Simulation summary

As measured, SrGeO3 (Pm-3m) has a smallest direct gap of 3.5 eV (cubic perovskite). Within DFT-r2SCAN, SrGeO3 (Pm-3m) is found to have a theoretical least direct gap of 1.64 eV.

Within r²SCAN+U, CoFeF6 (P-1) is found to have a density of 3.85 g/cm³ and an energy above competing phases of 2 meV/atom.

Within diffusion Monte Carlo on cohesion (with LDA's fixed nodes, against r²SCAN+rVV10), anti-K2NiF4-type Ca4As2O is found to have a correction by diffusion Monte Carlo to the cohesive energy of -0.34 eV per atom.

NiCrOs2O8 (Cmmm) was studied in DFT-r2SCAN, where its theoretical band gap equals 0.00 eV.

Within DFT-HSE06, Cs2KBiF6 (I4/m) is found to have a theoretical band gap of 6.35 eV.

RbCoS2 (Cmcm) was studied in DFT-r2SCAN, where its energy of formation equals -0.78 eV per atom.

Within DFT-r2SCAN, Th3NiAs6 (P21/m) is found to have a density of 8.90 g/cm³, an energy above competing phases of 54 meV/atom, a cohesive energy of 5.09 eV/atom and a states at Fermi level of 0.40 per eV per atom.

Within DFT-r2SCAN, CrVTe4 (P2/m) is found to have a volume of 26.0 Å³ per atom.

Sr2CdSn (Fm-3m) was studied in DFT-r2SCAN, where its net moment equals 0.00 μB per atom.

TlAlCrF7 (Pc) was studied in r²SCAN+rVV10, where its bulk modulus equals 50 GPa.

GdYH4 (P4/mmm) was studied in DFT-r2SCAN, where its net moment equals 0.00 μB per atom.

BaCa2Br6 (Pbcn) was studied in DFT-HSE06, where its theoretical least direct gap equals 5.76 eV.